anatase TiO2 in I41/amd, +0.5% uniaxial strain along [110]; PBEsol; lowest optical phonon at the zone centre (negative if imaginary) 131.3 cm⁻¹; mean lattice thermal conductivity at 300 K 9.322 W/(m K); lattice thermal conductivity across the c axis at 300 K 11.32 W/(m K); lattice thermal conductivity along the c axis at 300 K 5.332 W/(m K); mean lattice thermal conductivity at 300 K with a single isotope of each element 9.350 W/(m K); vs measured: TiO2 (I41/amd): thermal conductivity = 13.9 W/(m K) (film, 345 nm, in the basal plane, 295 K, beam-offset time-domain thermoreflectance), thermal conductivity = 4.3 W/(m K) (film, 345 nm, along c, 295 K, time-domain thermoreflectance); TiO2 (anatase, I41/amd): thermal conductivity = 5.7 W/(m K) (300 nm polycrystalline sputtered film, through-thickness, electrical conductivity below 3 S/m, pulsed light heating thermoreflectance)
Mn₁₀PbSi in C2/m; r2SCAN; lowest optical phonon at the zone centre (negative if imaginary) 89.67 cm⁻¹
TiVTaS₆ in P3m1, cell parameters taken from TiSnTaS₆; rVV10; lowest optical phonon at the zone centre (negative if imaginary) -145.3 cm⁻¹
Pd₃Hg in I4/mmm; vdW-DF; lowest optical phonon at the zone centre (negative if imaginary) 99.43 cm⁻¹
ordered Pd₅Zn₀.₅Hg₀.₅ in C2/m; PBEsol; lowest optical phonon at the zone centre (negative if imaginary) 85.55 cm⁻¹
Pd₇Tl in I4/mmm; PET-OMAD-S (machine-learned potential); lowest optical phonon at the zone centre (negative if imaginary) 86.20 cm⁻¹
ordered Al₀.₇₅In₀.₂₅Se in Pm3̄m; PET-MAD-S 1.6 (machine-learned potential); lowest optical phonon at the zone centre (negative if imaginary) 53.41 cm⁻¹
Ga₅AlP₂As₄ in R3; GAM; lowest optical phonon at the zone centre (negative if imaginary) 70.44 cm⁻¹
YRu₂SiP in I4mm; r2SCAN; lowest optical phonon at the zone centre (negative if imaginary) 141.1 cm⁻¹
HfTi2N2 in Immm, at 7.5 GPa; r2SCAN; lowest optical phonon at the zone centre (negative if imaginary) 158.0 cm⁻¹
delafossite LaCuO₂ in R3̄m, biaxially strained by +2.4% in the (0001) plane, cell otherwise fixed; rev-vdW-DF2 (remark: doubtful: the differences between the cells may be largely numerical noise or rounding); lowest optical phonon at the zone centre (negative if imaginary) 102.7 cm⁻¹
ordered AlP₀.₂₅As₀.₇₅ in P3m1; GFN1-xTB (tight binding); lowest optical phonon at the zone centre (negative if imaginary) 40.68 cm⁻¹